* Zr2TiN2 in C2/m, no. 12: DFT-PBEsol DOS within ~0.4 eV of EF 0.461 states/eV per atom
* pyrochlore iridate Y2Ir2O7: DFT-HSE06 DOS within ~0.4 eV of EF 0.336 states/eV per atom
* Ta2Nb4C3 in Cm, no. 8, V_{Ta}⁰ (site 2 of 2), supercell size: 27 atoms: DFT-r2SCAN DOS within ~0.4 eV of EF 0.454 states/eV per atom
* TlSe-type InGaTe2, (100) surface plane, 12.4 Å thick film: DFT (LDA) VBM depth below vacuum 5.19 eV
* Nb6MnRh in Pm-3, no. 200, Mn_{Nb}⁰, supercell size: 32 atoms: DFT-r2SCAN mean radial shift ⟨Δr⟩ of the defect's first neighbours (negative if inward) -0.020 Å, maximum host-atom displacement 0.044 Å
* W7Ag in Cmmm, no. 65, (010) surface plane, 8.9 Å thick film: vdW-DF3-opt1 WF 4.89 eV
* Y2NO in R-3m, no. 166: DFT-PBEsol bulk elastic modulus 167 GPa
* Mg2Au3Bi in P4/mmm, no. 123, (101) surface plane, 12.7 Å thick film: OFR2 DOS within ~0.2 eV of EF 0.430 states/eV per atom
* Ta2NbCo2Cu in I4/mmm, no. 139: HSE12s computed band gap Eg 0.00 eV
* 1T-PdSe2 in P-3m1, no. 164, (11-20) surface plane, 7.5 Å thick film: DFT (LDA) WF 5.02 eV; vs expt.: PdSe2 (puckered pentagonal layered, Pbca): work function = 4.88 eV (film, 20 layers, Kelvin probe force microscopy)
* MgZn3SeTe3 in Cm, neutral Mg interstitial, 32-atom cell: DFT-r2SCAN computed maximum gap around the Fermi energy 0.859 eV, computed HOMO-LUMO gap 0.859 eV
* SnS2 in R-3m, Te substituting for Sn (site 2 of 2), 1 in 12: r²SCAN+rVV10 lattice parameter a 3.673 Å, unit-cell edge length c 53.71 Å, average distance from the dopant site to its 6 nearest neighbors 2.656 Å, relative change in volume per atom 0.678 %